Simulation summary

r2SCAN run on RbNaBe2F6 (rubidium sodium beryllium fluoride) in C2/m finished: crystallographic density D_x = 2.78 g/cm3, E_hull (compound itself excluded from the hull) = 29 meV atom⁻¹, atomization energy per atom = 4.80 eV/atom
r2SCAN+rVV10 run on Tl2ReF6 (thallium rhenium fluoride) in Fm-3m finished: crystallographic density D_x = 7.68 g/cm3, E_hull (compound itself excluded from the hull) = 35 meV atom⁻¹, atomization energy per atom = 4.22 eV/atom
r2SCAN+rVV10 run on Ag2CdSnSe4 in I-4 finished: net spin moment = 0.00 μ_B/atom
r2SCAN run on DyRh3C (dysprosium rhodium carbide) in Pm-3m (remark: 4f moments left out) finished: net spin moment = 0.00 μ_B/atom
HSE06 run on Zn3As2 (zinc arsenide) in Aea2 finished: ΔE_f = -0.21 eV/atom [experiment: Zn3As2 (phase not stated): formation enthalpy = -133.9 kJ/mol (298 K)]
PBE run on MgSc2S4 (magnesium scandium sulfide) in Fd-3m, spin polarization neglected finished: volume = 21.9 Å³/atom [experiment: MgSc2S4 (Fd-3m): volume = 21.43 Å³/atom (diffraction)]
r2SCAN+rVV10 run on Mn4KAsTe3 in Cmcm finished: largest atom-resolved magnetic moment = 4.04 Bohr magnetons, magnetization = 0.00 T, energy of the lowest non-ferromagnetic order relative to the ferromagnetic state = -392.5 meV per magnetic atom
r2SCAN run on Gd2Pd2Pt5 intermetallic in C2 finished: largest atom-resolved magnetic moment = 7.04 Bohr magnetons, magnetization = 1.02 T, abs(P(E_F)) = 4 %, energy of the lowest non-ferromagnetic order relative to the ferromagnetic state = 3 meV per magnetic atom